Computed values

Crystal & Space group & System & Functional & Average volume per atom [Å³ per atom] & experimental value \\
\hline
Au$_2$O$_4$PtSn & P$\bar{3}$m1 & - & MACE-MPA-0 (machine-learned potential) & 15.3 & - \\
Al6P5As & P-4m2 & at 3 GPa & PBE+D3(BJ) & 20.2 & - \\
R8 Si & R-3 & +1% uniaxial strain along [0001] & PBEsol & 17.9 & unstrained Si (Fd-3m): volume = 20.02 Å³/atom (diffraction) \\
PbHfO3 & Amm2 & - & PBEsol & 14.2 & PbHfO3 (Pbam): volume = 14.12 Å³/atom (diffraction) \\
Bi2FeAlO6 & R-3 & +2% biaxial strain in the (0001) plane & LDA+U & 11.5 & - \\
GeO$_4$Te & Cmmm & pressure: 5 GPa & PBE & 12.2 & - \\
C$_3$Ge$_5$Si$_8$ & Cm & +1.2% isotropic strain within the (001) plane & PET-OMat-S (machine-learned potential) & 17.3 & - \\
GeMnS$_2$ & Pmmm & - & PBEsol & 17.3 & - \\
SrZn2N2 & P-3m1 & - & PBEsol & 13.2 & - \\
HgSeTeZn & P3m1 & - & PBE & 30.1 & - \\
Ge$_3$NiPr & Cmmm & - & PBE & 19.3 & - \\
GaNb$_2$AsS$_4$ & P-3m1, no. 164 & - & PET-OMat-S (machine-learned potential) & 20.0 & - \\
CoGe$_4$Ni$_3$ & Pm & uniaxially strained by -2% along [001] & PET-OMat-S (machine-learned potential) & 13.5 & - \\
CdMg$_2$O$_4$Zn & P4/mmm & - & PBE+D3(BJ) & 10.8 & - \\
Ba2VSbO6 & P4/mmm & - & MACE-MPA-0 (machine-learned potential) & 14.0 & - \\
MgZn2Te3 & P3m1 & - & MACE-MPA-0 (machine-learned potential) & 31.4 & - \\
ZrCo3B2 & P6/mmm & -1% uniaxial strain along [11-20] & PET-OMAD-S (machine-learned potential) & 10.0 & unstrained ZrCo3B2 (P6/mmm): volume = 10.39 Å³/atom (diffraction) \\
Cs2ClBr & P4mm & -1% biaxial strain in the (001) plane & PBE & 39.0 & - \\
TaNbCN & P-6m2 & - & PBEsol & 10.9 & - \\
AsGaInN & P3m1 & +1% isotropic strain within the (0001) plane & PBEsol & 19.1 & - \\
Al$_2$CuZr & P4/nmm & - & PBEsol & 16.3 & - \\
ErFe4Ge2 & Pnnm, no. 58 & - & PBE & 14.7 & - \\
Au$_3$Pd & Pmmn & - & r²SCAN & 16.9 & - \\
rock-salt InN & Fm-3m & - & MS2 & 12.5 & InN (P63mc): volume = 15.39 Å³/atom (diffraction) \\